Computed values

GGA-PBE gives Ba2CuTe3 in P-6 (at 6 GPa) a mean atomic volume of 36.6 Å³ per atom.

PET-OMAD-S (machine-learned potential) gives InGa$_3$Al$_2$As$_6$ in P3m1 a mean atomic volume of 23.7 Å³ per atom.

GGA-PBEsol predicts that rock-salt YN in Fm-3m (-4.5% uniaxial strain along [110], other dimensions held) has an average nearest-neighbor distance of 2.374 angstrom, a shortest N nearest-neighbour distance of 2.374 angstrom and a longest center-to-vertex distance in the N coordination polyhedron of 2.428 angstrom.

LDA gives ordered Mg$_{0.2}$Zn$_{0.8}$O in I-4m2 a hole effective mass (harmonic mean over directions) of 0.626 m_0.

GGA-PBEsol predicts that Al4PAs2Sb in P3m1 (on the lattice of Ga4PAs2Sb) (remark: without LO-TO splitting) has a highest-frequency Γ mode without LO–TO splitting of 424 cm^-1.

EAM (force field) gives Co$_6$AgNi in P-6m2 a bulk modulus B of 164 GPa.

GW (G0W0 from PBEsol) gives wurtzite BeO in P63mc (-0.5% biaxial strain in the (0001) plane) a calculated min. direct gap of 10.49 eV. In experiments on unstrained BeO (P63mc), the band gap is 10.6 eV.

HSE06@PBE predicts that Cd$_5$HgS$_2$Se$_4$ in P3m1 (+0.8% biaxial strain in the (0001) plane) has a calculated band gap of 1.05 eV.

PBE+U predicts that MnNiF$_4$ in Cmmm (-0.8% uniaxial strain along [100]) has a net spin moment of 0.50 μB per atom.

GGA-PBE gives TaSiC$_2$ in Pm (+2% biaxial strain in the (001) plane) a DOS near E$_F$ (about ±0.4 eV) of 0.278 states/eV per atom.

MACE-MPA-0 (machine-learned potential) predicts that ordered Mg$_{0.5}$Cd$_{0.25}$Zn$_{0.25}$Te in R3m has an isotropic shear modulus μ (Hill approximation) of 13.42 GPa, an E$_{Hill}$ of 35.88 GPa, a C$_{11}$ of 57.86 GPa, a C$_{12}$ of 27.18 GPa, a C$_{13}$ of 23.41 GPa and a C$_{33}$ of 65.98 GPa.

MACE-MPA-0 (machine-learned potential) gives lithium niobate (LiNbO$_3$) in C2/m (at 12 GPa) a relative enthalpy ΔH vs. the R-3c polymorph of 74.27 meV atom⁻¹.

SevenNet-0 (machine-learned potential) gives PtPd$_2$NiSi$_4$ in Pm (-1% biaxial strain in the (010) plane) a mean atomic volume of 14.5 Å³ per atom.

PET-OMat-S (machine-learned potential) predicts that CoNiPI in P3m1 has a ΔE$_f$ of 0.01 eV atom⁻¹.

GGA-PBE predicts that hexagonal gallium phosphide (-0.5% biaxial strain in the (0001) plane) has a calculated min. direct gap of 1.367 eV. Experimentally, GaP (P63mc) has a band gap of 2.19 eV (nanostructure, film, 10 K, photoluminescence excitation).

SevenNet-l3i5 (machine-learned potential) predicts that ordered Sn$_{0.25}$Si$_{0.25}$Ge$_{0.5}$ in R3m (+1% biaxial strain in the (0001) plane) has an energy relative to the unstrained structure of 1.718 meV atom⁻¹ and an average in-plane stress (tensile positive) of 1.072 GPa.

GGA-PBEsol predicts that ordered Hf$_{0.5}$Zr$_{0.5}$O$_2$ in P-4m2 (+2.4% uniaxial strain along [001]) has an energy relative to the unstrained structure of 5.265 meV atom⁻¹ and a stress along the uniaxial loading direction (positive for tension) of 6.649 GPa.

GGA-PBE predicts that FePt2Ni in P4/mmm (+0.75% shear strain between [100] and [001]) has a calculated band gap of 0.00 eV.

GGA-PBE gives ordered KTa$_{0.5}$Nb$_{0.5}$O$_3$ in P4mm (remark: doubtful) a hole effective mass (harmonic mean over directions) of 1.536 m_0.

rigid-ion Morse (force field) predicts that rutile GeO2 in P42/mnm (-1.5% biaxial strain in the (001) plane) has an energy relative to the unstrained structure of 7.004 meV atom⁻¹ and an average in-plane stress (tensile positive) of -8.185 GPa.

GGA-PBEsol gives ZnMnS$_2$ in R3m (remark: not the ground state) a largest on-site spin moment of 4.255 μ_B.

r²SCAN+D3(BJ)-ATM gives Al$_3$P$_2$As in Imm2 (remark: without LO-TO splitting) a highest-frequency Γ mode without LO–TO splitting of 442 cm^-1.

LDA predicts that CaCO3 in Pnma (+1.6% biaxial strain in the (001) plane, other dimensions held) has an electron effective mass m* of 1.30 m_0.

r²SCAN predicts that CuBiF$_4$ in R-3m has a mean atomic volume of 14.0 Å³ per atom.